Computed values

## LaGdH6 (R-3m)
PET-OMat-S (machine-learned potential) results
cell volume per atom: 10.0 Å³/atom

## Ba2HgFeS4 (P4/mmm, #123), +0.5% biaxial strain in the (110) plane
SevenNet-l3i5 (machine-learned potential) results
strain-induced change in total energy: 0.355 meV per atom
mean in-plane stress σ∥ (positive = tensile): 0.381 GPa

## KCaI3 (Pm-3m)
DFT-r2SCAN results
cell volume per atom: 46.5 Å³/atom

## Bi3SbSeSTe4, freestanding sheet
DFT-PBEsol results
cell length a: 4.210 Å
b-axis lattice constant: 7.310 Å
mean nearest-neighbour distance: 2.937 Å
thickness d from the bottommost to the topmost atom: 7.458 Å

## NaBiF4 (R-3m, #166)
PBE+D3 results
E_f: -2.66 eV/atom

## 3C-SiC, +3% uniaxial strain along [110]
DFT-PBEsol results
static k value: 10.6
experiment: unstrained SiC (3C, F-43m): static permittivity = 9.7 (300 K)

## CuSbF2Cl2 (Pmn21)
DFT-r2SCAN results
calculated minimum direct energy gap: 1.166 eV

## Na2Te (P6_3/mmc, #194)
DFT-PBE results
cell volume per atom: 28.3 Å³/atom
experiment: Na2Te (Fm-3m): volume = 32.60 Å³/atom (diffraction)

## SnGe3SSe3 (Pmm2, #25), at 4 GPa
PET-OMat-S (machine-learned potential) results
cell volume per atom: 22.2 Å³/atom

## fergusonite LuTaO4 (C2/c, #15)
WC results
energy relative to the P-4m2 phase: -159.2 meV per atom

## orthorhombic MgGeN2 (Pna21), -1.5% biaxial strain in the (001) plane
DFT-PBE results
cell volume per atom: 11.8 Å³/atom

## ZnSiN2 (P3m1, #156), +2.4% biaxial strain in the (0001) plane
DFT-PBEsol results
cell volume per atom: 10.8 Å³/atom

## AuCdGe8 (Cmmm)
DFT-r2SCAN results
remark: doubtful
electronic DOS in a window of about ±0.2 eV centered on the Fermi energy: 0.313 states/eV per atom

## TaSbO5 (P2/m, #10)
DFT-PBEsol results
bulk elastic modulus: 148 GPa

## SnSi3C2Ge2 (Pmm2, #25), +0.8% biaxial strain in the (001) plane
MACE-MPA-0 (machine-learned potential) results
remark: doubtful: it relaxed to a cell whose proportions differ from the given one's by over 8%
cell volume per atom: 16.8 Å³/atom

## ordered Mg0.5Zn0.5O (R3m, #160)
DFT-PBEsol results
remark: without LO-TO splitting
highest phonon wavenumber at q = 0 (without LO–TO splitting): 542 cm⁻¹

## WS3 (P4/nmm, #129)
DFT-PBE results
E_f: -0.11 eV/atom

## BeZn3S4 (P3m1, #156)
HSE06@PBE results
calculated minimum direct energy gap: 3.914 eV

## orthorhombic PdSe2
rVV10 results
cell volume per atom: 21.2 Å³/atom
experiment: volume = 21.20 Å³/atom (diffraction)

## HfAlC2 (R-3m, #166)
LAK results
electronic DOS in a window of about ±0.2 eV centered on the Fermi energy: 0.514 states/eV per atom
mean carrier speed at the Fermi energy: 4.680 10⁵ m/s

## ordered W0.5Mo0.5S3 (P4/mmm, #123)
DFT (LDA) results
remark: doubtful
electronic DOS in a window of about ±0.2 eV centered on the Fermi energy: 0.602 states/eV per atom

## WAl (P-6m2)
DFT-PBE results
electronic DOS in a window of about ±0.2 eV centered on the Fermi energy: 0.619 states/eV per atom
mean carrier speed at the Fermi energy: 6.176 10⁵ m/s

## LaZn2InAs (P4/nmm, #129)
WC results
electronic DOS in a window of about ±0.2 eV centered on the Fermi energy: 0.352 states/eV per atom

## Ta2W3CN4 (P-6m2, #187), +2% biaxial strain in the (11-20) plane
DFT-r2SCAN results
remark: doubtful
strain-induced change in total energy: 20.12 meV per atom